Calculated properties

formula & space group & method & bulk modulus [GPa] & experiment \\
\hline
MnCo5Ga6 & P4/mmm & r²SCAN & 157 & - \\
Cd$_5$OS$_4$ & I$\bar{4}$m2, No. 119 & r2SCAN+rVV10 & 69 & - \\
Al$_2$Co & Fd$\bar{3}$m, No. 227 & r²SCAN & 144 & - \\
BaBiO$_4$B & Pnma, No. 62 & r2SCAN+rVV10 & 60 & - \\
Cu$_2$AgSbTe$_4$ & I$\bar{4}$2m, No. 121 & r2SCAN+rVV10 & 53 & - \\
AlSiP$_3$ & Pnma, No. 62 & r²SCAN & 92 & - \\
Sn3Te4 & R-3m & r2SCAN+rVV10 & 33 & - \\
CuTmTe$_2$ & P3m1, No. 156 & r²SCAN & 56 & - \\
antiperovskite InLa$_3$C & - & r²SCAN & 59 & - \\
In$_3$AgAs$_2$Se$_2$ & P$\bar{4}$m2, No. 115 & r2SCAN+rVV10 & 56 & - \\
Ti8C5 & R-3m & r²SCAN & 180 & - \\
chalcopyrite magnesium germanium arsenide & - & r²SCAN & 60 & - \\
CuZr$_3$C & Cmcm, No. 63 & r²SCAN & 138 & - \\
Nb$_4$Sr$_5$O$_{15}$ & P$\bar{3}$m1, No. 164 & r²SCAN & 132 & - \\
Mg2VO3 & C2/m & r2SCAN+U & 173 & - \\
AgZn5 & P-62m & r2SCAN+rVV10 & 107 & - \\
Mg30CoAlO32 & P4/mmm & r2SCAN+U & 168 & - \\
ilmenite-type calcium stannate & - & r²SCAN & 138 & CaSnO3 (Pnma): bulk modulus = 167.2 GPa (powder, ultrasonic interferometry) \\
černýite (copper cadmium tin sulfide) & - & r²SCAN & 72 & - \\
Pd$_2$Ge & I4/mmm, No. 139 & r²SCAN & 153 & - \\
MoBr$_2$Cl$_3$ & P$\bar{1}$, No. 2 & r2SCAN+U+rVV10 & 14 & - \\
In$_2$AgSc & P4/mmm, No. 123 & r²SCAN & 77 & - \\
BaPd4Ga6 & P-6m2 & r²SCAN & 102 & - \\
Sn$_4$TcTi & I4/mcm, No. 140 & r²SCAN & 105 & - \\